Calculated properties

Li₂SnGeSe₃S (space group Cm, No. 8), +1.6% isotropic strain within the (100) plane | PBE0 | calculated smallest direct gap 2.979 eV
NaLi₂As (space group Fm3̄m, No. 225), same cell size and shape as NaLi₂Sb | HSE12 | calculated smallest direct gap 1.584 eV
CuGePS (space group R3m, No. 160) | MN15-L | calculated smallest direct gap 0.615 eV
ordered Mg₀.₅Zn₀.₅O (space group P6₃mc, No. 186), external pressure of 3 GPa | HSE06 | calculated smallest direct gap 3.373 eV [expt.: Mg0.5Zn0.5O (alloy, P63mc): band gap 4.5 eV (film)]
Cd2Sn2As2BiSb (space group C2), +2.4% uniaxial strain along [100] | HSE06 (remark: doubtful: the gap is so narrow that the bands may be crossed or inverted) | calculated smallest direct gap 0.089 eV
KNa2Bi (space group Fm-3m), on the lattice of KNa2Sb | LDA | calculated smallest direct gap 0.322 eV
Cu₂CdSiS₂Se₂ (space group Fmm2, No. 42), external pressure of 1 GPa | evGW0@r2SCAN | calculated smallest direct gap 1.478 eV
Ba₂GaTaO₆ (space group Fm3̄m, No. 225) | HSE06 | calculated smallest direct gap 5.489 eV